{"formula": "Se3 Sn2 Sr1", "sg": "P-3m1, trigonal", "case": "in the unit cell of CaSn2Se3", "xc": "HSE03", "computed bandgap energy [eV]": 0.5}
{"formula": "Sc2ZnSnO6", "sg": "R3", "xc": "rigid-ion Morse (force field)", "compression modulus [GPa]": 174}
{"formula": "NaAgCdSnS4", "sg": "I-4", "xc": "DFT (PBEsol)", "computed bandgap energy [eV]": 0.9}
{"formula": "Al4 In1 N5", "sg": "R-3m, rhombohedral", "case": "under an applied pressure of 12 GPa", "xc": "HSE06 hybrid DFT", "computed minimum direct energy gap [eV]": 5.019, "measured": "Al0.8In0.2N (alloy, P63mc): band gap = 4.24 eV (film, along c, 300 K, spectroscopic ellipsometry)"}
{"formula": "Ge1 Te3", "sg": "P4/mmm, tetragonal", "xc": "r2SCAN+SOC", "remark": "doubtful", "density of states within about 0.2 eV of the Fermi energy [states/eV per atom]": 0.396}
{"formula": "Ti3NbIr2", "sg": "Cmmm", "xc": "DFT (PBEsol)", "resistivity ρ at 300 K [μΩ·cm]": 16}
{"formula": "BaMg4Ga2Al", "sg": "P4/mmm", "xc": "vdW-DF3-opt1", "E_f [eV atom⁻¹]": -0.2}
{"formula": "C1 Si7", "sg": "Pm, monoclinic", "xc": "GFN1-xTB (tight binding)", "density of states within about 0.2 eV of the Fermi energy [states/eV per atom]": 0.051}
{"formula": "Fe1 Nb1 O6 Pb2", "sg": "P4/mmm, tetragonal", "xc": "PET-OMat-S (machine-learned potential)", "lowest Γ-point phonon frequency excluding acoustic modes (imaginary reported as negative) [cm^-1]": -158.1}
{"formula": "Ag1 O2 Pd1", "sg": "Pmmm, orthorhombic", "xc": "r2SCAN meta-GGA", "cell volume per atom [Å³/atom]": 14}
{"formula": "Au2 In2 Pd1", "sg": "P-3m1, trigonal", "xc": "mBEEF", "density of states within about 0.2 eV of the Fermi energy [states/eV per atom]": 0.353}
{"formula": "Ba2Sr2P2O", "sg": "I4/mmm", "case": "+1% biaxial strain in the (001) plane", "xc": "r2SCAN meta-GGA", "remark": "without LO-TO splitting", "top zone-centre optical mode [cm^-1]": 322}
{"formula": "S2 Sc1", "sg": "C2/m, monoclinic", "xc": "HSE06 hybrid DFT", "computed bandgap energy [eV]": 2.4}
{"formula": "C3 Ta5 V1", "sg": "P3m1, trigonal", "xc": "MACE-MPA-0 (machine-learned potential)", "elastic stiffness c44 [GPa]": 98.63, "Poisson's ratio (Voigt–Reuss–Hill average)": 0.304, "speed of sound (longitudinal, polycrystalline) [km/s]": 5.679, "polycrystalline transverse sound velocity [km/s]": 3.014, "Debye temperature from elastic wave velocities [K]": 421.9}
{"formula": "AlBiO3", "sg": "C2/m", "case": "+1% biaxial strain in the (001) plane", "xc": "HSE06 hybrid DFT", "a [Å]": 9.765, "lattice parameter b [Å]": 3.929, "unit cell dimension c [Å]": 6.506, "crystallographic density Dx [g/cm3]": 7.637, "mean nearest-neighbour (NN) spacing [Å]": 1.922, "minimum distance from O to its nearest neighbors [Å]": 1.852, "measured": "unstrained AlBiO3 (perovskite, R3c): density = 8.201 g/cm³ (from unit-cell volume)"}
{"formula": "W2Se3Te", "sg": "Cm", "xc": "r2SCAN+D3(BJ)", "cell volume per atom [Å³/atom]": 22}
{"formula": "Ba1 Ga2 Pt2 Sn4 Sr1", "sg": "Amm2, orthorhombic", "xc": "HSE12s", "cell volume per atom [Å³/atom]": 25}
{"formula": "CdY2ScN", "sg": "P4/mmm", "xc": "DFT (PBEsol)", "cell volume per atom [Å³/atom]": 20}
{"formula": "Ge3 Rh1 Sr1", "sg": "I4mm, tetragonal", "xc": "PET-OMat-S (machine-learned potential)", "cell volume per atom [Å³/atom]": 21}
{"formula": "Au1 N1 Ti3", "sg": "Pm-3m, cubic", "case": "ε_biax = +2% in the (001) plane", "xc": "PET-OMat-S (machine-learned potential)", "remark": "without LO-TO splitting", "top zone-centre optical mode [cm^-1]": 667}
{"formula": "C4 Ge7 Sn1", "sg": "C2, monoclinic", "xc": "HSE06 hybrid DFT", "density of states within about 0.4 eV of the Fermi energy [states/eV per atom]": 0.167}
{"formula": "Se2 Ta1 Te2 W1", "sg": "P3m1, trigonal", "case": "ε_biax = -1% in the (0001) plane", "xc": "r2SCAN+rVV10", "strain component in the direction normal to (0001) [%]": 0.366}
{"formula": "ZrTiPtS6", "sg": "P3m1", "xc": "DFT (PBEsol)", "remark": "doubtful: it includes the strain energy of another functional's geometry", "E_f [eV atom⁻¹]": -1.2}
{"formula": "Ba1 N1 Pt1", "sg": "P42/mmc, tetragonal", "xc": "r2SCAN meta-GGA", "density of states within about 0.2 eV of the Fermi energy [states/eV per atom]": 0.283}